[PBE] Sn₃CdO₄, Ag(Sn) (site 2 of 2) in a sheet, dopant: Ag, 16.7% (remark: doubtful): E_vac − E_F = 4.90 eV
[LDA] orthorhombic NiPtW (Imm2), (100)-oriented surface, 5.4 Å thick film: E_vac − E_F = 5.24 eV
[r2SCAN] orthorhombic ZnCuAgPt (Pmm2), (110)-oriented surface, 8.9 Å thick film (remark: doubtful: the k-mesh, or the interpolation on it, may be too coarse): E_vac − E_F = 4.84 eV
[PBEsol] Hf2Zr2CN3 (P-3m1), (11-20) surface, 4.7 Å film: E_vac − E_F = 3.65 eV
[PBE] tetragonal rutile VO₂, (100)-oriented surface, 9.1 Å thick film: E_vac − E_F = 5.58 eV; vs lab value: VO2 (P21/c): work function = 4.81 eV
[optB88-vdW] monoclinic ReMoS₄ (Cm), isolated sheet, 1L nanosheet: E_vac − E_F = 4.76 eV
[r2SCAN] orthorhombic Pt₂GeSi (Pmma), (100)-oriented surface, 9.8 Å thick film: E_vac − E_F = 4.86 eV
[PBE] NaTl-type AlLi, (110)-oriented surface, 11.2 Å thick film: E_vac − E_F = 4.04 eV
[PBE+D3(BJ)] 6R-TaS₂, isolated sheet, number of layers: 3: E_vac − E_F = 5.92 eV; vs lab value: TaS2 (P63/mmc): work function = 5.6 eV
[PBE+D3(BJ)] PtSSe (P-3m1), sheet, 4 layers: E_vac − E_F = 4.51 eV
[PBE] orthorhombic CrCuF₄ (Cmmm), (100)-oriented surface, 6.8 Å thick film: E_vac − E_F = 5.69 eV
[PBE] orthorhombic CdMg (Pmma), (110)-oriented surface, 6.9 Å thick film: E_vac − E_F = 3.86 eV
[PW91] fluorite-type CoSi₂ (Fm-3m), (111)-oriented surface, 15.3 Å thick film: E_vac − E_F = 5.13 eV; vs lab value: CoSi2 (Fm-3m): work function = 4.55 eV (polycrystal)
[PBE] orthorhombic TiZrSi₂ (Pmn2₁), (100)-oriented surface, 7.4 Å thick film: E_vac − E_F = 3.46 eV
[HSEsol] Sb2S3, I substituting for S (6-fold site) in a sheet, under -0.5% of biaxial strain in its plane, 8.33% I: E_vac − E_F = 4.82 eV
[PBE] BiTaSe4, sheet: E_vac − E_F = 5.53 eV